Task: estimate the revTPSS result for Co₇Cu (Fm3̄m) (remark: doubtful: it includes the strain energy of another functional's geometry).
Answer: formation energy 0.08 eV per atom

Q: What does GGA-PBEsol give for Ba2Mg4Si3GeO14 (Pm)?
A: The volume is 14.4 Å³ per atom.

Task: estimate the r²SCAN+D3(BJ) result for HfVSn₂S₈ (P3m1) (spins ferromagnetic) (remark: doubtful: it includes the strain energy of another functional's geometry).
Answer: formation energy -0.97 eV per atom

Q: What does HSE give for Sn4Se5S (C2/m)?
A: The computed band gap is 0.00 eV.

Task: estimate the PBEsol+D3(BJ) result for I (I4/mmm) (at 6 GPa).
Answer: volume 29.2 Å³ per atom
As measured, I (Cmce) at ambient pressure has a volume of 41.15 Å³/atom (100 K, diffraction).

Q: What does r²SCAN give for PuO (R-3m) (+2.4% uniaxial strain along [1-100]) (remark: doubtful)?
A: The density of states within about 0.4 eV of the Fermi level is 1.072 states/eV per atom.

Q: What does r²SCAN+D3(BJ) give for C8H7SbTe2 (P21)?
A: The volume is 14.0 Å³ per atom.

Q: What does GGA-PBEsol give for SrBi₂SnO₆ (R3) (-0.8% biaxial strain in the (10-10) plane) (remark: doubtful)?
A: The hole mass (harmonic mean over directions) is 9.252 m_e.

Q: What does HISS+SOC give for C₂H₄N₂Se₂ (P2₁/c)?
A: The computed smallest direct gap is 3.031 eV and the hole mass (harmonic mean over directions) is 1.309 m_e.

Task: estimate the mBEEF result for Zr2FeRh (P4/mmm).
Answer: magnetic moment 0.21 μB per atom

Task: estimate the GGA-PBEsol result for CaCrCl6 (R-3).
Answer: bulk modulus 25 GPa

Task: estimate the GGA-PBEsol result for Ag₂CuGeSe₄ (I4̄).
Answer: volume 23.4 Å³ per atom